First-principles data

When NiVAs2 [Pmn2_1, #31] (+0.8% [100] uniaxial strain) is calculated with PBE, the net moment is 0.25 μB/atom.
We ran PBE on Ba2TiSnO6 [Pmm2, #25] (biaxially strained by +1% in the (010) plane) and found that its volume is 14.3 Å³/atom.
When InGa2AlAs4 [Cm, #8] is calculated with TASK (remark: doubtful), the mean electron mass is 0.11 m_e.
We ran r2SCAN on Sc3BN4 [R-3m, #166] and found that its hole mass (harmonic mean over directions) is 0.448 m_e.
Experiment gives unstrained V3Si (Pm-3n) a volume of 13.03 Å³/atom (diffraction). We ran PBEsol on A15 V3Si [Pm-3n, #223] (biaxially strained by +1.5% in the (001) plane) and found that its volume is 12.8 Å³/atom.
We ran LDA on In2TeN [Ama2] and found that its volume is 25.5 Å³/atom.
When Cr3Se4 [C2/m, #12] (ferromagnetic order) is calculated with PBEsol, the volume is 18.6 Å³/atom.
We ran PW91 on KScZr2O6 [Amm2] (remark: doubtful: it includes the strain energy of another functional's geometry) and found that its energy of formation is -3.15 eV/atom.